Simulation summary

When ScGaN2 [P-4m2] is calculated with PBEsol, the bulk modulus is 161 GPa.
When SrSn2P2 [P-3m1] is calculated with PET-OMat-S (machine-learned potential) (remark: without LO-TO splitting), the highest zone-center phonon frequency is 258 cm⁻¹.
When B32 LiCd is calculated with PBEsol (remark: without LO-TO splitting), the highest zone-center phonon frequency is 335 cm⁻¹.
We ran GW (G₀W₀@PBE) on LiBeP [P4/nmm] and found that its calculated smallest direct gap is 2.447 eV.
When MgHg2S3 [I-4m2] is calculated with PBEsol, the lowest optical phonon at the zone centre (negative if imaginary) is 25.58 cm⁻¹, the mean lattice thermal conductivity at 300 K is 1.572 W/(m K), the lattice thermal conductivity across the c axis at 300 K is 1.948 W/(m K) and the mean lattice thermal conductivity at 300 K with a single isotope of each element is 1.588 W/(m K).
As measured, unstrained BP (F-43m) has a band gap of 2.0 eV (300 K). We ran HSE06@PBE on wurtzite BP [P63mc] (+1% uniaxial strain along [0001]) and found that its calculated band gap is 1.7 eV.
We ran PBEsol on TaNbC2 [P-6m2] and found that its elastic constant C13 is 151.8 GPa, its elastic constant C33 is 740.3 GPa, its elastic constant C44 is 64.94 GPa, its Drude plasma energy (mean over directions) is 5.397 eV, its Drude plasma energy (in the basal plane) is 5.744 eV and its Drude plasma energy (along c) is 4.624 eV.
When K3NaI4 [Pm-3m] is calculated with PET-OMAD-S (machine-learned potential), the bulk modulus is 13 GPa.
We ran PET-OMAD-S (machine-learned potential) on Ga2ScInN4 [P4mm] and found that its formation energy is -0.5 eV per atom.
We ran PBEsol on AgAl [P3m1] and found that its lattice constant a is 2.921 Å, its lattice constant c is 8.834 Å, its density is 6.859 g/cm³ and its mean distance to the nearest neighbour is 2.723 Å.
When CdGeP2 (I-42d) is measured, the formation enthalpy is -97.2 kJ/mol. We ran PBE on chalcopyrite CdGeP2 (remark: doubtful: it includes the strain energy of another functional's geometry) and found that its formation energy is -0.1 eV per atom.
When IrCu [P4/mmm] is calculated with PBE, the density of states within about 0.2 eV of the Fermi level is 1.561 states/eV per atom, the mean Fermi velocity is 3.347 10⁵ m/s, the shear modulus (Hill average) is 71.37 GPa, the Young's modulus (Hill average) is 193.8 GPa, the elastic constant C11 is 353.9 GPa and the elastic constant C12 is 183.9 GPa.
In the lab, AlN (P63mc) at ambient pressure shows a volume of 10.43 Å³/atom (diffraction). When wurtzite AlN (at 6 GPa) is calculated with PBE, the volume is 10 Å³ per atom.
When Zn2SSe [P3m1] is calculated with GW (G₀W₀@PBE), the calculated smallest direct gap is 2.673 eV.
We ran PBE on Zr2Ni [I4/mcm] (at 6 GPa) and found that its density of states within about 0.2 eV of the Fermi level is 1.026 states/eV per atom.
In the lab, Ta (Im-3m) at ambient pressure shows a Young's modulus of 186 GPa (wire), a C12 of 157.4 GPa (single crystal, 300 K, adiabatic) and a C44 of 82.5 GPa (single crystal, 293 K, adiabatic). In the lab, Ta (bcc, Im-3m) at ambient pressure shows a shear modulus of 69.2 GPa (polycrystal, 298 K), a C11 of 260.2 GPa (298 K) and a Poisson's ratio of 0.342. When bcc Ta (at 12 GPa) is calculated with PET-OMAD-S (machine-learned potential), the shear modulus (Hill average) is 32.31 GPa, the Young's modulus (Hill average) is 92.40 GPa, the elastic constant C11 is 255.0 GPa, the elastic constant C12 is 202.3 GPa, the elastic constant C44 is 37.00 GPa and the Poisson's ratio (Hill average) is 0.430.